Formula	Symmetry	System	Functional	Remark	Result	expt.
ordered Sc0.8In0.2N	I4/m	-0.8% (100) biaxial strain	DFT-PBE	-	c-axis length 4.513 angstrom; mass density 5.170 g/cm³; mean NN distance 2.208 angstrom; d_min(Sc–first shell) 2.188 angstrom; longest Sc–X distance (X = first-shell neighbor) 2.315 angstrom; strain along the (100) plane normal 0.535 %	-
Ga3AlAs3Sb	P3m1	-1.2% (10-10) biaxial strain	DFT-PBEsol	-	c-axis length 13.31 angstrom; mass density 5.056 g/cm³; mean NN distance 2.465 angstrom; d_min(Ga–first shell) 2.447 angstrom; longest Ga–X distance (X = first-shell neighbor) 2.620 angstrom; strain along the (10-10) plane normal 0.886 %	-
orthorhombic divanadium pentoxide	Pmmn	-	DFT-PBEsol	doubtful	c-axis length 4.265 angstrom	a = 3.564, b = 11.512, c = 4.368 Å (292 K, diffraction, on the paper's own axes)
ScBi2AlO6	R3	+3% (0001) biaxial strain	DFT-PBE	doubtful	c-axis length 13.96 angstrom; strain along the (0001) plane normal -0.884 %	-
RuCo2NiSi4	R-3m	ε_[11-20] = -2.4%, uniaxial	DFT-PBE	-	c-axis length 19.92 angstrom; mass density 7.119 g/cm³; mean NN distance 2.401 angstrom; d_min(Si–first shell) 2.378 angstrom; longest Si–X distance (X = first-shell neighbor) 2.987 angstrom; average transverse strain 0.958 %	-
lead zirconate titanate 50/50 (Pb2ZrTiO6)	P4mm	-	DFT-PBE	doubtful	c-axis length 9.022 angstrom	-
LaLuAl2O6	P-3m1	-	DFT-PBE	doubtful	c-axis length 11.43 angstrom; mean distance d_avg of the 6 nearest atoms from the Lu site 2.256 angstrom	-
rhombohedral graphite (carbon)	-	starting from R-3m structure 1	rVV10	doubtful	c-axis length 10.12 angstrom	a = 2.46, c = 10.03 Å (graphite 3R)